{"formula": "CuPdLa2", "sg": "Fm-3m", "xc": "DFT-r2SCAN", "density [g/cc]": 7.570, "nearest-neighbor distance averaged over all atoms [Å]": 3.171, "length of lattice vector a [Å]": 7.324, "average nearest-neighbor distance at the 8-coordinate Pd site [Å]": 3.171}
{"formula": "InLi2O2F", "sg": "P-3m1", "xc": "DFT (LDA)", "formation energy from the elements [eV per atom]": -2.3}
{"formula": "HP-Bi2O3", "case": "(0001)-plane biaxial strain: +0.8%", "experiment": "unstrained Bi2O3 (P-421c): volume = 16.88 Å³/atom (diffraction)", "xc": "DFT-r2SCAN", "volume per atom [Å3/atom]": 16}
{"formula": "Mn3N", "sg": "P6322", "xc": "PET-OMat-S (machine-learned potential)", "remark": "not the ground state", "min. optical phonon freq. at Γ (imag. as negative) [cm⁻¹]": 134.1}
{"formula": "IrCdF6", "sg": "R-3", "xc": "DFT-r2SCAN", "formation energy from the elements [eV per atom]": -2.0}
{"formula": "ScBr2I", "sg": "Cmcm", "xc": "DFT-PBEsol", "remark": "without LO-TO splitting", "maximum zone-center phonon frequency (no LO-TO splitting) [cm⁻¹]": 281}
{"formula": "NaCl-type CrC", "xc": "r²SCAN+SOC", "net magnetization [μB per atom]": 0.9}
{"formula": "IrLiRb2Br6", "sg": "P-3m1", "case": "(11-20)-plane biaxial strain: -2.4%", "xc": "DFT-HSE06", "calculated lowest direct bandgap [eV]": 3.101}
{"formula": "GaH3", "sg": "Immm", "case": "at the lattice parameters of AlH3", "xc": "HSE12s", "calculated energy band gap [eV]": 0.0}
{"formula": "delafossite AlAgO2", "sg": "R-3m", "case": "[0001]–[11-20] shear strain: +4.5%", "experiment": "unstrained AlAgO2 (3-layer polytype, R-3m): band gap = 3.2 eV (powder, diffuse reflectance)", "xc": "PBEsol+D3", "calculated energy band gap [eV]": 1.5}
{"formula": "CoAsO4", "sg": "C2/m", "case": "-2.4% biaxial strain in the (100) plane", "xc": "LDA+U", "calculated lowest direct bandgap [eV]": 2.276}
{"formula": "CuNi3Si2", "sg": "P6/mmm", "xc": "MACE-MPA-0 (machine-learned potential)", "min. optical phonon freq. at Γ (imag. as negative) [cm⁻¹]": 56.26}
{"formula": "ZnMgO2", "sg": "P-3m1", "xc": "rigid-ion Morse (force field)", "volume per atom [Å3/atom]": 9}
{"formula": "FeLuNO", "sg": "P4/mmm", "xc": "DFT (LDA)", "net magnetization [μB per atom]": 0.9}
{"formula": "GaInS2", "sg": "Ima2", "xc": "DFT (LDA)", "orientationally averaged effective hole mass (harmonic average) [mₑ]": 0.414}
{"formula": "Ga3InPSb3", "sg": "P3m1", "xc": "DFT-PBEsol", "θ_D from elastic constants [K]": 247.7}
{"formula": "NiCoZrHf", "sg": "Amm2", "xc": "DFT-HSE06", "volume per atom [Å3/atom]": 16}
{"formula": "GeSi3C4", "sg": "P-4m2", "case": "+1.5% [001] uniaxial strain", "xc": "DFT-PBEsol", "strain-induced change in total energy [meV atom⁻¹]": 2.274, "uniaxial stress (tension positive) [GPa]": 4.596}
{"formula": "Ta2Nb3WC6", "sg": "P3m1", "xc": "optB88-vdW", "average DOS within approximately ±0.4 eV of the Fermi level [states/eV per atom]": 0.382}
{"formula": "GaAuSe2", "sg": "P42/m", "case": "(110)-plane biaxial strain: +1%", "xc": "DFT (LDA)", "volume per atom [Å3/atom]": 27}
{"formula": "AlPdPt2", "sg": "Fmmm", "xc": "DFT-HSE06", "average DOS within approximately ±0.4 eV of the Fermi level [states/eV per atom]": 0.403}
{"formula": "AsB3O6", "sg": "C2", "xc": "DFT (LDA)", "volume per atom [Å3/atom]": 10}
{"formula": "AlNb", "sg": "P21/m", "xc": "DFT (LDA)", "average DOS within approximately ±0.2 eV of the Fermi level [states/eV per atom]": 0.578, "Fermi velocity averaged over the Fermi surface [10⁵ m/s]": 3.905}
{"formula": "ZrMoHfCN2", "sg": "Cmcm", "xc": "DFT-HSE06", "average DOS within approximately ±0.4 eV of the Fermi level [states/eV per atom]": 0.451}